Volume, by material and method

Ba5Tm8Zn4O21 (I4/m). Experiment gives 13.96 Å³/atom (diffraction) and 13.89 Å³/atom (diffraction). Calculations give 13.7 Å³/atom with r2SCAN meta-GGA.

calcite-type CrBO3. In the lab it is 8.59 Å³/atom (diffraction). Calculations give 8.61 Å³/atom with HSE06 hybrid DFT, 9.008 Å³/atom with MACE-MPA-0 (machine-learned potential), 8.291 Å³/atom with DFT-LDA, 9.09 Å³/atom with PBE+U, 8.84 Å³/atom with DFT (PBE), 8.64 Å³/atom with r2SCAN meta-GGA, 8.68 Å³/atom with r2SCAN+U and 8.534 Å³/atom with DFT (PBEsol).

Ba2CaWN4 (Fddd). Measurements give 18.27 Å³/atom (293 K, diffraction). Calculations give 18.26 Å³/atom with r2SCAN meta-GGA.

SrZn2 (Imma). Measurements give 24.28 Å³/atom (diffraction). Calculations give 24.22 Å³/atom with DFT (PBE), 22.51 Å³/atom with DFT (PBEsol), 23.35 Å³/atom with the RPA on the volume (on r2SCAN's orbitals) and 23.33 Å³/atom with r2SCAN meta-GGA.